Crystal; Symmetry; Theory; Result; experimental value
C11H18CdO10; P-1; r2SCAN+rVV10; "C24 -5.1 GPa; C25 -4.7 GPa; C26 4.2 GPa; C34 -1.9 GPa; C35 -19.2 GPa; C36 0.0 GPa"; -
triclinic VAmSiO5; No. 2; HSE06; "size of the largest magnetic moment inside any americium atomic sphere 5.36 Bohr magnetons; size of the largest magnetic moment inside any vanadium atomic sphere 1.47 Bohr magnetons"; -
C11H17N3O3; Pc; r2SCAN+rVV10; energy spacing of the two uppermost valence bands 0.00 eV; -
tetragonal FeNa3H7; No. 136; r2SCAN; "principal component of the electric field gradient at the iron site -6.97 ×10²¹ V/m²; Fe-site field-gradient asymmetry parameter 0.23"; -
tetragonal Bi3Sr5Ba2O2; No. 139; r2SCAN+rVV10; "occupation n_2p per O atom 5.4; occupied O 2p band center relative to the Fermi level -4.81 eV"; -
La4Rh8P9; Cmcm; r2SCAN; "unscreened Drude plasma energy 1.92 eV; smallest eigenvalue of the unscreened plasma frequency tensor 1.30 eV; energy of the lowest plasmon mode 18.21 eV; total solar absorptance of an opaque surface 50 %; T_vis of a 10 nm film 27 %; bandwidth of hyperbolic dispersion 0.00 eV"; -
tetragonal Ir3HfLu2; No. 123; r2SCAN; "shortest Hf–Ir distance 2.78 Å; shortest Lu–Ir distance 2.88 Å"; -
orthorhombic Sn6Fe6Y; No. 71; r2SCAN; atomic volume 17.5 A^3/atom; Sn6Fe6Y (Cmcm): volume = 17.15 Å³/atom (diffraction)
monoclinic Co2Fe8Si; No. 12; r2SCAN; "ρλ figure of merit along the worst transport axis 13.7 ×10⁻¹⁶ Ω m²; spin polarisation of the current 72 %"; -
tetragonal IrRb2Br2F4; No. 139; r2SCAN; net spin moment 0.11 μB per atom; -
tetragonal Pd5MgY4; No. 123; r2SCAN; "CIELAB lightness L* 76; a* value 3; CIELAB b* (+ yellow, − blue) 11; metric chroma C*ab 12"; -
orthorhombic Mn5Si3; No. 65; r2SCAN; "d ln μ/d ln V of the magnetic moment μ 1.97; bulk modulus B 109 GPa"; -